Computed values

Task: estimate the r²SCAN+rVV10 result for montroydite (mercury monoxide) (+0.75% [100] uniaxial strain).
Answer: volume 16 Å³ per atom
Experimentally, unstrained HgO (Pnma) has a volume of 16.07 Å³/atom (diffraction).

Q: What does PET-OMAD-S (machine-learned potential) give for ScYCS [P6₃mc]?
A: The lowest optical phonon at the zone centre (negative if imaginary) is 84.98 cm⁻¹.

Task: estimate the MACE-MPA-0 (machine-learned potential) result for Al₄Ru₂Ni₄Co [P3m1] (shear strain of +2.25% between the [112̄0] and [11̄00] directions).
Answer: energy relative to the unstrained cell 1.075 meV/atom and shear stress 1.174 GPa

Task: estimate the HSE06 hybrid DFT result for Pb₃MgS₂SeTe [I4mm].
Answer: calculated band gap 1.1 eV

Q: What does r2SCAN meta-GGA give for In₄LiY₅ [P4/mmm] (+2.4% [100] uniaxial strain)?
A: The density of states within about 0.2 eV of the Fermi level is 0.694 states/eV per atom, the energy relative to the unstrained cell is -0.223 meV/atom and the uniaxial stress, positive in tension is 0.079 GPa.

Q: What does DFT-LDA give for Al₅Ru₃Co₃Ge [Cmm2]?
A: The density of states within about 0.4 eV of the Fermi level is 0.550 states/eV per atom.

Task: estimate the r²SCAN-L result for rock-salt indium mononitride [Fm3̄m].
Answer: volume 13 Å³ per atom
As measured, InN (P63mc) has a volume of 15.39 Å³/atom (diffraction).

Task: estimate the PBEsol+DMFT result for CuPdTi₄ [P4/mmm].
Answer: largest lasting moment of a d shell in the paramagnet 0.086 μB, largest instantaneous moment of a d shell 1.673 μB and mass enhancement of the quasiparticles 1.145